stannite SnCdAg₂S₄, with the lattice vectors of Ag₂ZnSnS₄ by r²SCAN → calculated smallest direct gap 0.737 eV
KMgAs [P4/nmm] by PET-OMAD-S (machine-learned potential) → E_form -0.69 eV/atom
Hg₂AgBS₄ [I-4] by r²SCAN (remark: doubtful) → hole conductivity effective mass (directional harmonic mean) 0.253 m₀
Al₂Sc₃N₅ [R-3m], (0001)-plane biaxial strain: +1% by evGW0@r2SCAN → calculated energy band gap 1.76 eV
Sn3Sb2 [P-3m1] by PBEsol → out-of-plane (c-axis) ρλ product 15.24 10⁻¹⁶ Ω m²
ZnPb5Se6 [C2/m], on the lattice of CdPb5Se6 by SOGGA11-X → calculated smallest direct gap 2.918 eV
InScEr₂O [P4/mmm] by PBEsol → net magnetization 0.91 Bohr magnetons per atom
Ga₅In₃Se₅S₃ [P3m1] by HSE06+D3(BJ) → electron effective mass m* 0.16 m₀
In4Ga2P5As [P3m1] by v2-sregTM → hole conductivity effective mass (directional harmonic mean) 0.186 m₀
CoTa₂ [I4/mcm], (110)-plane biaxial strain: -1% by MS0 (remark: doubtful: the average over energy may be far from the value at the Fermi level itself, and can even change the other way) → N(E) within ~0.2 eV of EF 0.844 states/eV per atom
Au₃Ge [Pm-3m] by r²SCAN (remark: doubtful) → avg. Fermi velocity vF 9.846 10⁵ m/s
Sc2HfCu2 [P-3m1] by PBEsol → second-order elastic constant C33 131.1 GPa, second-order elastic constant C44 36.64 GPa, orientationally averaged unscreened plasma frequency 2.645 eV, intraband plasma energy for polarisation parallel to the basal plane 2.739 eV, Drude ħω_p (c-axis component) 2.446 eV, out-of-plane (c-axis) ρλ product 19.81 10⁻¹⁶ Ω m²
YNa₂CsCl₆ [R3] by PET-OMAD-S (machine-learned potential) → volume 29.3 Å³ per atom
In2S [P-3m1] by PBEsol → bulk elastic modulus 37 GPa
Tl₂CuAgS₄ [I-42m], (001)-plane biaxial strain: +2.4% by PET-MAD-S 1.6 (machine-learned potential) (remark: without LO-TO splitting) → ω_max(Γ) 289 cm⁻¹
Ni₃PtO₆ [R3], (0001)-plane biaxial strain: +1% by PBEsol → net magnetization 0.00 Bohr magnetons per atom
AgBSSe [I2₁2₁2₁] by r²SCAN (remark: doubtful: two programs disagree under PBEsol) → electron effective mass m* 0.35 m₀
wurtzite CdSe [P63mc], -0.75% uniaxial strain along [11-20] by bond-order (force field) → volume 27.5 Å³ per atom [experiment: unstrained CdSe (P63mc): volume = 28.05 Å³/atom (diffraction)]
ilmenite-type MnNiO3 [R-3] by LDA → max. atomic spin moment ms 2.355 μ_B [experiment: ordered moment = 2.2 μB (for Mn, neutron diffraction)]
Ga₂Pd₂ScLa [P-3m1] by PBEsol → bulk resistivity at room temperature 43.9 uOhm cm
MgNiO2 [P4/mmm] by LDA (remark: doubtful) → E_form -1.91 eV/atom
TiPbAg₂S₂Se₂ [C2] by HSE06 (remark: doubtful: it relaxed to a cell whose proportions differ from the given one's by over 8%) → E_form -0.65 eV/atom
Ga2SSe2 [Cc] by r²SCAN → lowest optical phonon frequency at Γ (imaginary shown as negative) 60.44 cm⁻¹, one-third of the trace of the high-frequency dielectric tensor 6.222, isotropically averaged refractive index n(λ → ∞) 2.494
Cs4SSe [P4/mmm] by MS-B86bl → volume 51.1 Å³ per atom